Q: What does HSE06 give for Ti3CrN4 (R-3m, #166)?
A: The magnetization M is 0.23 μB per atom.

Task: estimate the r2SCAN result for V4Mo3Ir (P4/mmm, #123).
Answer: R(589 nm) 63.35 % and RI at 193 nm 0.893

Task: estimate the PBEsol result for Cs3AgGe4 (Pmmn, #59).
Answer: wavenumber of the lowest-lying optical phonon at the Brillouin zone centre (negative if imaginary) 20.34 cm⁻¹

Task: estimate the r2SCAN result for MgHg3Se3Te (P3m1, #156).
Answer: formation energy -0.51 eV/atom

Task: estimate the PBEsol+D3 result for SrAg2GeS3Se (P2, #3) (remark: doubtful: it includes the strain energy of another functional's geometry).
Answer: ΔE relative to the P1 configuration 0.781 meV/atom

Task: estimate the PBEsol+D3(BJ) result for C18H12N4 (P-1, #2) (at p = 1 GPa) (remark: doubtful).
Answer: hole eff. mass (directional harmonic avg.) 0.743 m₀

Task: estimate the WC result for SrCuO2 (Cmcm) (at 20 GPa).
Answer: computed band gap 0.00 eV
In experiments on SrCuO2 (Cmcm), the optical gap is 1.42 eV (roughly, for light polarised along the Cu–O chains, at 300 K, by optical absorption and photoreflectance, on a single crystal).

Task: estimate the HISS result for C10H18Br2N4S2Sn (P-1, #2) (-1.2% axial strain in the [010] direction) (remark: doubtful: the cell's symmetry or starting geometry may have kept it from a lower structure).
Answer: electron band mass 2.58 m₀

Q: What does GFN1-xTB (tight binding) give for NiAs-type AlAs (-2% axial strain in the [0001] direction) (remark: doubtful: it relaxed to a cell whose proportions differ from the given one's by over 8%)?
A: The mean atomic volume is 16.6 Å3/atom.
As measured, unstrained AlAs (F-43m) has a volume of 22.67 Å³/atom (diffraction).

Task: estimate the HSE06 result for CoPtRu2Al4 (P4mm, #99).
Answer: DOS near EF (about ±0.2 eV) 0.264 states/eV per atom

Task: estimate the LDA result for TaW2S4Se2 (P3m1, #156) (biaxial ε∥ = +0.75%, (0001) plane).
Answer: DOS near EF (about ±0.2 eV) 0.293 states/eV per atom

Task: estimate the LDA result for PdS (P63/mmc) (+2% biaxial strain in the (0001) plane).
Answer: wavenumber of the lowest-lying optical phonon at the Brillouin zone centre (negative if imaginary) 79.92 cm⁻¹

Q: What does PBEsol give for CdGePSb (Cc) (P1 order with 67% unlike pairs)?
A: The ΔE relative to the I212121 configuration is -28.57 meV/atom.

Q: What does LDA give for K2TaRuO6 (Fm-3m, #225) (remark: not the ground state)?
A: The magnetization M is 0.00 μB per atom.

Task: estimate the PBEsol result for Pb2ZnHgTe4 (P2/m, #10) (at p = 4.5 GPa).
Answer: DOS near EF (about ±0.2 eV) 0.276 states/eV per atom

Q: What does HSE06 give for ZnSb2O6 (C2/m, #12)?
A: The cell length a is 9.920 Å, the unit-cell parameter b is 3.823 Å, the unit-cell parameter c is 6.585 Å, the crystal density is 6.077 g/cm3, the mean nearest-neighbour (NN) spacing is 1.934 Å and the angle β between the conventional lattice vectors a and c is 117.6 degrees.
In the lab, ZnSb2O6 (tetragonal, C4 type, P42/mnm) shows a density of 6.75 g/cm³.

Q: What does HSE06 give for Ca4HgPb2 (R-3m) (remark: doubtful: the gap is so narrow that the bands may be crossed or inverted)?
A: The computed minimum vertical band gap is 0.420 eV.

Task: estimate the PBEsol+D3 result for BaCu2SiSe4 (I222, #23) (-0.8% axial strain in the [100] direction).
Answer: computed minimum vertical band gap 1.075 eV
In the lab, unstrained BaCu2SiSe4 (P3221) shows a band gap of 2.62 eV (powder).

Q: What does r2SCAN give for Sr2AuBiO6 (C2/m)?
A: The hole eff. mass (directional harmonic avg.) is 2.904 m₀, the Hill-averaged shear modulus GH is 33.69 GPa, the E_VRH is 91.25 GPa, the Voigt-Reuss-Hill Poisson ratio ν_VRH is 0.354 and the polycrystalline longitudinal elastic wave velocity vl is 4.493 km/s.

Q: What does MS1 give for Fe3Si (Fm-3m) (spins ferromagnetic)?
A: The mean atomic volume is 10.6 Å3/atom.
Experimentally, Fe3Si (Fm-3m) has a volume of 11.24 Å³/atom (diffraction).

Task: estimate the r2SCAN+D3(BJ) result for SbSe2 (C2/m, #12) (biaxial ε∥ = -2%, (001) plane).
Answer: electron band mass 0.28 m₀

Q: What does PBEsol+SOC give for AsTe (Fm-3m, #225) (+1% axial strain in the [001] direction)?
A: The DOS near EF (about ±0.2 eV) is 0.509 states/eV per atom, the mean Fermi speed is 15.02 10⁵ m/s, the energy difference ΔE with respect to the unstrained lattice is 1.039 meV/atom and the applied uniaxial stress (σ > 0 for tension) is 1.331 GPa.

Task: estimate the PET-OMAD-S (machine-learned potential) result for Ca4SbS2Cl (I4/mmm).
Answer: wavenumber of the lowest-lying optical phonon at the Brillouin zone centre (negative if imaginary) 65.64 cm⁻¹

Q: What does SevenNet-l3i5 (machine-learned potential) give for RbKLiSb (P-6m2, #187)?
A: The wavenumber of the lowest-lying optical phonon at the Brillouin zone centre (negative if imaginary) is 36.12 cm⁻¹.

Task: estimate the PBEsol+SOC result for SrRuFeO6 (P-31c, #163) (remark: doubtful: the cells may be in different spin or electronic states, so their differences needn't come from the stated change).
Answer: largest local magnetic moment (spin contribution) 0.001 μ_B

Q: What does WC give for HfRu2TiN2 (Pm)?
A: The DOS near EF (about ±0.2 eV) is 0.432 states/eV per atom.

Q: What does r2SCANh give for Hg2Cd4S3Se3 (P3m1, #156)?
A: The computed minimum vertical band gap is 0.958 eV.

Task: estimate the PBEsol result for ZnHgGe2P3As (P1, #1).
Answer: hole eff. mass (directional harmonic avg.) 0.131 m₀

Task: estimate the HSE06 result for CSi5 (C222, #21) (biaxial ε∥ = +1.5%, (010) plane).
Answer: computed band gap 0.58 eV

Q: What does r2SCAN give for SrCoF6 (R-3m, #166)?
A: The crystal density is 4.292 g/cm3, the mean nearest-neighbour (NN) spacing is 1.946 Å, the cell length a is 7.131 Å, the unit-cell parameter c is 6.866 Å and the mean distance d_avg of the 12 nearest atoms from the Sr site is 2.696 Å.

Q: What does HSE06+D3 give for C8H10N14O4 (P-1, #2) (biaxial ε∥ = +2%, (001) plane)?
A: The computed minimum vertical band gap is 3.489 eV.

Task: estimate the PBEsol result for LiCa5Hg5Sn (Imm2, #44).
Answer: mean atomic volume 24.7 Å3/atom